First-principles data

With r2SCAN+D4, we obtain for tetragonal Al3P2As [I-4m2, #119] (biaxial ε∥ = +2%, (001) plane) a V/N of 21.5 Å3/atom.
With CHGNet 0.3.0+D3(BJ) (machine-learned potential), we obtain for rhombohedral MoS2 (biaxial ε∥ = -1.6%, (0001) plane) a V/N of 17.1 Å3/atom. Measurements on unstrained MoS2 (R3m) find a volume of 17.73 Å³/atom (diffraction).